Computed values

formula	space group	experiment	functional	remark	average volume per atom [Å³/atom]
ordered Li₂Ba₀.₅Sr₀.₅O₂	C2/m, monoclinic	-	PBEsol	doubtful	12.7
Sr₂SiO₄ (distrontium silicate)	P2₁/m, monoclinic	-	r2SCAN	-	14.8
Sc2AgGa	P4/mmm	-	r2SCAN	-	19.3
Ba₃SrNb₂O₉	P3̄m1, trigonal	Ba3SrNb2O9 (P63/mmc): volume 16.33 Å³/atom (diffraction)	PBEsol	-	15.5
fluorite-type AuIn₂	-	volume 22.91 Å³/atom (diffraction)	r²SCAN+SOC	-	23.4
FePb₂	I4/mcm, tetragonal	-	PBEsol	-	21.3
PuZn₂	Fd3̄m, cubic	volume 19.47 Å³/atom (diffraction)	r2SCAN	-	18.8
Hf5Te4	I4/m	-	PBEsol	-	23.3
LaNi₂Ga	P6₃/mmc, hexagonal	-	PET-OMat-S (machine-learned potential)	-	18.3
ordered TaMo₀.₅W₀.₅N	P4mm, tetragonal	-	PBEsol	-	12.2
NbW₂S₄Te₂	Cm, monoclinic	-	rVV10	-	21.6
ordered ZnTe₀.₂₅Se₀.₇₅	I4mm, tetragonal	-	rVV10	-	24.5